Within r²SCAN+rVV10, Mg3GeO4 (Cm) is found to have an E_form of -2.5 eV/atom.
MnNiW2O8 (C2/m) was studied in PBE+U, where its E_form equals -2.0 eV/atom.
Within PW91, hafnium zirconate (P-4m2) (remark: doubtful: it includes the strain energy of another functional's geometry) is found to have an E_form of -3.6 eV/atom.
GeHfO4 (F-43m) was studied in r²SCAN (remark: doubtful: it includes the strain energy of another functional's geometry), where its E_form equals -2.6 eV/atom.
In3AlP2As2 (C2) was studied in rSCAN (remark: doubtful: it includes the strain energy of another functional's geometry), where its E_form equals -0.5 eV/atom.
PtFe (R-3m) was studied in GGA-PBEsol, where its E_form equals -0.1 eV/atom. Measurements on PtFe (P4/mmm) find a formation enthalpy of -45.9 kJ/mol (give or take 0.02).
Sc3Y2Al3N8 (Cm) was studied in r²SCAN, where its E_form equals -1.7 eV/atom.
Within r²SCAN, CdMnTe2 (I-42d) (remark: not the ground state; doubtful: it includes the strain energy of another functional's geometry) is found to have an E_form of -0.6 eV/atom.
CdSn3O4 (Pmm2) was studied in PBE+D3, where its E_form equals -1.1 eV/atom.
B2 CoAl (Pm-3m) was studied in GGA-PBE, where its E_form equals -0.6 eV/atom. When CoAl (Pm-3m) is measured, the formation enthalpy is -110.5 kJ/mol (cubic, 298 K).
W2MoSi6 (C2/m) was studied in LDA+SOC (remark: doubtful: it includes the strain energy of another functional's geometry), where its E_form equals -0.5 eV/atom.
VW (Pm-3m) was studied in r²SCAN (remark: doubtful: it includes the strain energy of another functional's geometry), where its E_form equals -0.1 eV/atom.